When Ga0.75Al0.25As (alloy, F-43m) is measured, the band gap is 1.81 eV (film, 300 K, direct, reflectivity).
Q: What does GW (G0W0 from PBE) give for tetragonal Ga3AlAs4 in P-4m2 ((001) in-plane biaxial strain of +2%)?
A: The calculated electronic band gap is 1.12 eV.

Q: What does LDA (VWN) give for FePt2Ni9 in P4/mmm (+2% biaxial strain in the (110) plane)?
A: The calculated electronic band gap is 0.00 eV.

Q: What does HSE06@PBE give for orthorhombic SnTeO4 in Pnma?
A: The calculated electronic band gap is 2.65 eV.

Q: What does LAK give for orthorhombic Sn2CSe6 in C222 (at a pressure of 3 GPa)?
A: The calculated electronic band gap is 0.23 eV.

Task: estimate the hybrid DFT (HSE06) result for orthorhombic LuGaPAs in Pmm2.
Answer: calculated electronic band gap 0.93 eV

Q: What does DFT (PBEsol) give for tetragonal CdZnTe2 in P-4m2 (-1.5% strain along [100], no Poisson relaxation)?
A: The calculated electronic band gap is 0.82 eV.

In the lab, unstrained SnS2 (CdI2 type, berndtite, P-3m1) shows a band gap of 2.2 eV.
Q: What does DFT (PBEsol) give for cubic SnS2 in Fd-3m (+1% (001) biaxial strain, out-of-plane dimension fixed)?
A: The calculated electronic band gap is 0.97 eV.

Q: What does BLYP+D3(BJ) give for hexagonal Cu2InGaO4 in P-6m2?
A: The calculated electronic band gap is 0.33 eV.

Task: estimate the hybrid DFT (HSE06) result for orthorhombic Ge2N2O in Cmc2_1.
Answer: calculated electronic band gap 4.10 eV

Task: estimate the DFT (PBEsol) result for trigonal Ta2NbMoCo8 in P3m1 (-1.6% uniaxial strain parallel to [0001]).
Answer: calculated electronic band gap 0.00 eV

Q: What does DFT-LDA give for Ge4SSe2Te in Pm (+0.5% uniaxial strain along [010])?
A: The calculated electronic band gap is 0.61 eV.

Q: What does vdW-DF-cx give for monoclinic NiFe in P2/m?
A: The calculated electronic band gap is 0.00 eV.

As measured, Ga2AlN3 (alloy, P63mc) has a band gap of 4.09 eV (film, photoluminescence peak).
Task: estimate the GW (G0W0 from PBEsol) result for trigonal Ga2AlN3 in P3m1.
Answer: calculated electronic band gap 3.65 eV

Q: What does HSE06@PBE give for orthorhombic SnSiO4 in Cmmm (+0.5% uniaxial strain parallel to [100])?
A: The calculated electronic band gap is 3.62 eV.

Task: estimate the rev-vdW-DF2 result for trigonal WGe2SiO8 in P3.
Answer: calculated electronic band gap 3.12 eV

Task: estimate the hybrid DFT (HSE06) result for tetragonal La2BiF2Cl in P4mm.
Answer: calculated electronic band gap 0.60 eV

Q: What does HSE06@PBE give for Na6S5O in P31m (-1.5% biaxial strain in the (0001) plane)?
A: The calculated electronic band gap is 2.07 eV.

Q: What does DFT (PBE) give for orthorhombic In2BSb3 in Imm2?
A: The calculated electronic band gap is 0.00 eV.

Task: estimate the HSE06@PBE result for hexagonal YSeH in P-6m2 (-1.2% uniaxial strain parallel to [11-20]).
Answer: calculated electronic band gap 2.37 eV

Task: estimate the r2SCAN+SOC result for orthorhombic HfWSiPd in Pmmm (at a pressure of 10 GPa).
Answer: calculated electronic band gap 0.00 eV

Q: What does r2SCAN+D3(BJ) give for rhombohedral In2SeS in R3m?
A: The calculated electronic band gap is 1.01 eV.

Q: What does WC give for zinc-blende HfC?
A: The calculated electronic band gap is 0.19 eV.

Measurements on Mg0.5Zn0.5O (alloy) find a band gap of 4.5 eV (film).
Q: What does HSE06@PBE give for tetragonal MgZnO2 in P-4m2?
A: The calculated electronic band gap is 3.74 eV.

Q: What does PBE0@PBE give for β-Mg2P2O7 in C2/m?
A: The calculated electronic band gap is 8.25 eV.

Q: What does hybrid DFT (HSE06) give for Sc3In2N5 in R-3m (-1.5% biaxial strain in the (0001) plane)?
A: The calculated electronic band gap is 2.22 eV.

Task: estimate the PBE+U result for tetragonal GeTiO3 in P4mm.
Answer: calculated electronic band gap 1.76 eV

Q: What does DFT (r2SCAN) give for CoCuAl2 in P2/m?
A: The calculated electronic band gap is 0.00 eV.

Q: What does DFT-LDA give for orthorhombic SiGeN2F2 in Cmmm?
A: The calculated electronic band gap is 1.24 eV.

Q: What does DFT (PBEsol) give for TiGeSi2O8 in P3m1 (on the lattice of SnGeSi2O8)?
A: The calculated electronic band gap is 4.24 eV.

Task: estimate the DFT-LDA result for rhombohedral Sc2AlGaO6 in R3 ((0001) in-plane biaxial strain of +2.4%).
Answer: calculated electronic band gap 3.82 eV

Task: estimate the rSCAN result for rhombohedral GaAl in R-3m ((0001) in-plane biaxial strain of -3%).
Answer: calculated electronic band gap 0.00 eV

When Ba2InSbSe5 (Cmc21) is measured, the band gap is 1.92 eV (powder).
Task: estimate the TPSS result for Ba2InSbSe5 in Cmc21.
Answer: calculated electronic band gap 0.87 eV